Computed values

When Ag4TeO4S [P2_13] is calculated with r2SCAN, the electron effective mass m* is 0.34 m₀.
When Ge3Bi2Te6 [R3m] (+1.5% uniaxial strain along [11-20], other dimensions held) is calculated with rVV10, the DOS near E_F (about ±0.4 eV) is 0.234 states/eV per atom, the strain energy per atom is 1.395 meV/atom and the uniaxial tensile stress (negative in compression) is 0.916 GPa.
When TiCoGeSi [Pmn21] is calculated with PBEsol, the formation energy from the elements is -0.5 eV per atom.
In the lab, unstrained ZnO (P63mc) shows a volume of 11.90 Å³/atom (298 K, diffraction). We ran HSE06 on wurtzite ZnO [P63mc] (-2.4% biaxial strain in the (10-10) plane) and found that its volume is 12 Å^3/atom.
When Co4NiCu3 [R-3m] is calculated with PBEsol, the formation energy from the elements is 0.1 eV per atom.
Experimentally, ZrTiO4 (Pbcn) at ambient pressure has a static permittivity of 42 (ceramic, at 7 GHz). When ZrTiO4 [I4_1md] (at 3 GPa) is calculated with PBEsol, the static dielectric constant κ is 124.
In the lab, Be3N2 (Ia-3) shows a band gap of 3.8 eV (film, ellipsometry). We ran HSE06 on Be3N2 [P63/mmc] and found that its calculated VBM–CBM gap is 4.7 eV.
When Ag2FeCuAs2O8 [P-4] is calculated with HSE06 (remark: doubtful: it relaxed to a cell whose proportions differ from the given one's by over 8%), the net magnetic moment μ is 0.4 μB/atom.